Compound & Symmetry & System & Method & Result & lab value \\
\hline
cuprostibite (dicopper antimonide) & - & - & PBE & unit-cell parameter a 4.032 Å; c 6.144 Å; theoretical density 8.272 g/cm3; nearest-neighbor distance averaged over all atoms 2.616 Å; minimum first-shell coordination distance d$_{min}$ of Sb 2.669 Å; distance from Sb to its farthest first-shell neighbor 2.860 Å & a = 4, c = 6.103 Å (C38 type, tetragonal, X-ray diffraction), density 8.42 g/cm³ (cuprostibite, calculated from cell, natural mineral, X-ray) \\
tetragonal Ir$_{2}$RhNiAl$_{4}$ & P4mm & - & PBE & unit-cell parameter a 2.985 Å; c 11.93 Å; theoretical density 10.21 g/cm3; nearest-neighbor distance averaged over all atoms 2.570 Å; minimum first-shell coordination distance d$_{min}$ of Ir 2.606 Å; distance from Ir to its farthest first-shell neighbor 3.067 Å & - \\
CsCl-type CaHg & - & - & PBEsol & unit-cell parameter a 3.722 Å; theoretical density 7.749 g/cm3; nearest-neighbor distance averaged over all atoms 3.224 Å & a = 3.75 Å (cubic) \\
Cr3S4-type triiron tetraselenide & - & no spin & PBE & unit-cell parameter a 11.76 Å; b 3.539 Å; c 6.049 Å; theoretical density 7.274 g/cm3; nearest-neighbor distance averaged over all atoms 2.376 Å & Fe3Se4 (C2/m): b = 3.532 Å (powder, diffraction, on the paper's own axes); Fe3Se4 (monoclinic, pseudo NiAs type, C2/m): density 6.52 g/cm³ (powder, 293 K, X-ray density from cell, neutron diffraction) \\